Calculated properties

## intermetallic HfNi2Ru4Zn (No. 38), (001) biaxial strain, ε = -2.25%
DFT-HSE06 results
volume per atom: 13.4 Å^3/atom

## B19 PdTi, ε_[001] = +1%, uniaxial
DFT-HSE06 results
volume per atom: 15.4 Å^3/atom
measured: unstrained PdTi (Pm-3m): volume 16.08 Å³/atom (diffraction)

## C16H28CuN2O2 (No. 15), (100) biaxial strain, ε = -0.75%
HSE06+D3 results
volume per atom: 8.6 Å^3/atom
measured: unstrained C16H28CuN2O2 (C2/c): volume 9.14 Å³/atom (173 K, diffraction)

## GaSbSeTe2 (No. 160), pressure: 1 GPa
DFT (LDA) results
volume per atom: 25.7 Å^3/atom

## Y2HfO5 (yttrium hafnium oxide) (No. 63), (001) biaxial strain, ε = +2.4%
PET-OMat-S (machine-learned potential) results
volume per atom: 16.2 Å^3/atom

## intermetallic BaLa2Co (No. 166)
vdW-DF-cx results
volume per atom: 33.1 Å^3/atom

## Ag5O4PTe (No. 129)
BEEF-vdW results
volume per atom: 17.5 Å^3/atom

## CO2 (Pbcn), at 1.5 GPa
vdW-DF3-opt2 results
volume per atom: 12.7 Å^3/atom
measured: CO2 (Pa-3) at ambient pressure: volume 14.82 Å³/atom (150 K, diffraction)

## TaNb3B4 (Pm-3m), -1.6% uniaxial strain along [110]
SG4 results
volume per atom: 11.8 Å^3/atom

## intermetallic RuNi6Cu (No. 123)
DFT-HSE06 results
volume per atom: 11.5 Å^3/atom

## Sc5Ge3 (P63/mcm), +0.8% uniaxial strain along [1-100]
DFT-PBEsol results
volume per atom: 19.6 Å^3/atom

## CaCuAsF (P4/nmm), -1% uniaxial strain along [100]
PET-OMat-S (machine-learned potential) results
volume per atom: 16.6 Å^3/atom